C15 Fe2Gd
functional: DFT (PBEsol)
net magnetic moment: 1.38 μB/atom
experimental value: saturation moment per atom = 1.309 μB (polycrystal, 5 K, SQUID magnetometry)

full-Heusler Fe2SnV
functional: LAK
net magnetic moment: 0.92 μB/atom

GdFeO3 (Pnma)
functional: revPBE
remark: in its own antiferromagnetic order
net magnetic moment: 0.00 μB/atom
experimental value: saturation moment per atom = 0.0098 μB (orthoferrite, in a saturating field, weak ferromagnetic moment of canted antiferromagnet)

KO10V4 (#63)
functional: DFT (LDA)
net magnetic moment: 0.00 μB/atom

rutile-type O2Os
functional: BEEF-vdW
net magnetic moment: 0.00 μB/atom

perovskite F3MnRb (#221)
functional: r2SCAN+D3
remark: in its own antiferromagnetic order
net magnetic moment: 0.00 μB/atom

Nb3Au (Pm-3n)
functional: BLYP
net magnetic moment: 0.00 μB/atom

monoclinic CuO (#15)
functional: HSEsol
remark: in its own antiferromagnetic order
net magnetic moment: 0.00 μB/atom

alpha-Sm (#166)
functional: OFR2
remark: 4f moments left out
net magnetic moment: 0.00 μB/atom

B1 CrN
functional: RPBE
remark: in its own antiferromagnetic order
net magnetic moment: 0.00 μB/atom

hedenbergite (CaFeO6Si2)
functional: r2SCANh
net magnetic moment: 0.40 μB/atom

Eu3In2P4 (#58)
functional: r2SCAN+D3
net magnetic moment: 2.33 μB/atom